When Cs2Te (Pnma) is measured, the band gap is 3.3 eV. When cubic Cs2Te [Fm-3m] is calculated with GW (G₀W₀@PBE), the calculated band gap is 3.28 eV.
When tetragonal ordered Cd0.8Zn0.2Se [I-4m2] (uniaxial strain ε = -0.8% along [001]) is calculated with PET-OMat-S (machine-learned potential), the volume is 28.5 Å³ per atom.
We ran DFT-PBE on trigonal Cs2BaZrS4 [P-3m1] (under 1 GPa) and found that its volume is 30.3 Å³ per atom.
Measurements on Rh (Fm-3m) find a C44 of 184 GPa (fcc, 300 K), a Poisson's ratio of 0.26 (fcc, 293 K), a longitudinal speed of sound of 6190 m/s (fcc, 293 K), a transverse speed of sound of 3470 m/s and a Debye temperature of 480 K (compiled low-temperature limit). We ran DFT-r2SCAN on Rh and found that its elastic constant C44 is 197.2 GPa, its Poisson's ratio (Hill average) is 0.257, its longitudinal speed of sound in a polycrystal is 6.355 km/s, its transverse speed of sound in a polycrystal is 3.637 km/s and its elastic Debye temperature is 502.0 K.
When tetragonal ordered Cd0.5Zn0.5S [P-4m2] is calculated with Stillinger-Weber (force field) (remark: without LO-TO splitting), the highest zone-center phonon is 450 cm⁻¹.
Measurements on unstrained SiC (α, wurtzite, P63mc) find an electron mass of 0.6 m_e. We ran GFN1-xTB (tight binding) on 8H-SiC [P63mc] (-0.75% (0001) biaxial strain) and found that its electron effective mass is 0.54 electron masses.
When trigonal ordered In0.75Ga0.25Se0.75S0.25 [P3m1] (-1.6% (0001) biaxial strain) is calculated with PET-OMAD-S+D3(BJ) (machine-learned potential) (remark: without LO-TO splitting), the highest zone-center phonon is 295 cm⁻¹.
When tetragonal CsPbIF2 [P4/mmm] is calculated with DFT-PBE (remark: without LO-TO splitting), the highest zone-center phonon is 109 cm⁻¹.
When orthorhombic SnPdS2 [Imma] is calculated with DFT-r2SCAN, the volume is 21.9 Å³ per atom.
We ran DFT-PBEsol on Cu2PbPAs [P4mm] and found that its volume is 20.3 Å³ per atom.
In the lab, MgTe (P63mc) shows a volume of 33.00 Å³/atom (diffraction). When wurtzite MgTe is calculated with PBE+D3(BJ), the volume is 33.0 Å³ per atom.
When trigonal ordered WSe0.5Te1.5 [P3m1] is calculated with HSE06@PBE, the calculated band gap is 1.13 eV.
We ran PBE+rVV10L on a sheet of PtZrTiS6 and found that its ionization energy is 6.10 eV.
We ran r2SCAN+D3(BJ) on Mg2SSe [P-4m2] (+0.8% uniaxial strain along [001]) and found that its energy relative to the unstrained cell is 0.136 meV/atom and its uniaxial stress, positive in tension is 0.233 GPa.
We ran DFT-PBE on a sheet of MoSTe (remark: doubtful) and found that its electron affinity is 3.39 eV.
We ran DFT-PBE on cubic MgZrRuAl [F-43m] (same cell size and shape as MgZrRuGa) and found that its density of states within about 0.2 eV of the Fermi level is 0.736 states/eV per atom and its mean Fermi velocity is 3.399 10⁵ m/s.